| formula | symmetry | case | functional | remark | result | lab value |
|---|---|---|---|---|---|---|
| AuSbO2 | P21/m | - | AM05 | - | CBM effective mass 0.55 m0 | - |
| barium carbide (BaC2) | C2/m | - | PET-MAD-S 1.6+D3(BJ) (machine-learned potential) | - | cell volume per atom 23 A^3/atom | - |
| In4N3As | P3m1 | -2.4% uniaxial strain along [0001] | PET-OMat-S (machine-learned potential) | - | lowest optical phonon frequency at Γ (imaginary shown as negative) 37.05 cm^-1 | - |
| niobium zirconium tin selenide (NbZrSnSe6) | R3 | - | r2SCAN+rVV10 | - | cell volume per atom 25 A^3/atom | - |
| intermetallic Nb2MoAu | P4/mmm | - | GGA-PBEsol | - | bulk modulus 210 GPa | - |
| ordered W0.5Mo0.5SSe | P-6m2 | - | SCAN | - | hole effective mass mh* harmonically averaged over directions 0.769 m0 | - |
| TiZr2S2Se4 | C2/m | (010) plane strained biaxially by +2.25% | DFT-LDA | - | D(E) averaged from about 0.2 eV below to about 0.2 eV above EF 0.125 states/eV per atom | - |
| scandium oxide (Sc6O) | P-31m | external pressure of 1 GPa | HSE | without LO-TO splitting | highest-frequency Γ mode without LO–TO splitting 350 cm^-1 | - |
| vanadium manganese indium carbide (VMn3In2C2) | P3m1 | - | optPBE-vdW | - | D(E) averaged from about 0.2 eV below to about 0.2 eV above EF 0.606 states/eV per atom; near-EF spin polarization -18.46 %; highest spin magnetic moment among all atomic sites 2.325 Bohr magnetons | - |
| intermetallic Mo2PtNi | Pmmm | - | MACE-MPA-0 (machine-learned potential) | - | cell volume per atom 14 A^3/atom | - |
| ordered WS0.75Se1.25 | P3m1 | (0001) plane strained biaxially by -1.2% | PET-OMAD-S+D3(BJ) (machine-learned potential) | - | cell volume per atom 18 A^3/atom | - |
| anti-K2NiF4-type Ca4Bi2O | - | - | r²SCAN | - | lowest optical phonon frequency at Γ (imaginary shown as negative) 54.65 cm^-1 | - |
| MoAl2 | Cmmm | - | r²SCAN | - | theoretical density 5.523 g/cm³; avg. NN distance rNN 2.612 Å; cell length a 4.099 Å; unit-cell parameter b 12.05 Å; lattice constant c 3.649 Å; ⟨d⟩ from the Mo site to its 12 NNs 2.800 Å | - |
| intermetallic NiAu2Zn | I-4m2 | - | WC | - | D(E) averaged from about 0.2 eV below to about 0.2 eV above EF 0.375 states/eV per atom; Fermi velocity averaged over the Fermi surface 7.128 10⁵ m/s | - |
| RbIO3 | Pmn21 | in the unit cell of CsIO3 | DSH | - | theoretical E_gap 5.3 eV | unstrained RbIO3 (R3m): band gap = 4.0 eV (powder) |
| Mo2IrNi | Pmmm | - | r²SCAN | - | cell volume per atom 14 A^3/atom | - |